ordered Sc₀.₅In₀.₅N(110) surface (space group P4/mmm, no. 123), d_slab = 4.6 Å / r2SCAN+SOC / calculated band gap 0.23 eV
Hf₂TiSe₆ (space group R3̄, no. 148) / LDA (VWN) / calculated band gap 0.00 eV
Sn₂ZrPtTe₂S₂Se₄, atomically thin sheet / HSE06@PBE / calculated band gap 0.53 eV
PbFBr (space group P4/nmm, no. 129), atomically thin sheet, 2 monolayers / HSE06@PBE / calculated band gap 3.70 eV
GeSb₂SeTe₃ (space group R3m, no. 160) / DFT-LDA / calculated band gap 0.22 eV
orthorhombic platinum silicide(001) surface (space group Pnma, no. 62), d_slab = 11.9 Å / vdW-DF-cx / calculated band gap 0.00 eV [experiment: bulk PtSi (B31, Pnma): band gap = 0 eV (a metal, no gap)]
MgVF₅ (space group C2/c, no. 15) / SCAN / calculated band gap 1.54 eV
ordered In₀.₅Ga₀.₅P(100) surface (space group Pmn2₁, no. 31), d_slab = 6.0 Å / HSE06@PBE / calculated band gap 1.17 eV [experiment: bulk In0.5Ga0.5P (alloy, F-43m): band gap = 1.9 eV (295 K)]
iron monoaluminide(110) surface (space group Pm3̄m, no. 221), d_slab = 10.2 Å / DFT-LDA / calculated band gap 0.00 eV [experiment: bulk FeAl (Pm-3m): band gap = 0 eV (metallic, no gap)]
CuBi(101̄0) surface (space group P6₃/mmc, no. 194), d_slab = 11.3 Å / DFT (PBEsol) / calculated band gap 0.00 eV [experiment: bulk CuBi (NiAs type, P63/mmc): band gap = 0 eV (a metal, no gap)]
InCr₃O₄Cl₄ (space group Pmm2, no. 25), atomically thin sheet, layer number N = 1 / r2SCANh / calculated band gap 2.98 eV
Cd₂SbPS₆ (space group Cm, no. 8), atomically thin sheet, layer number N = 1 / HSEsol / calculated band gap 2.49 eV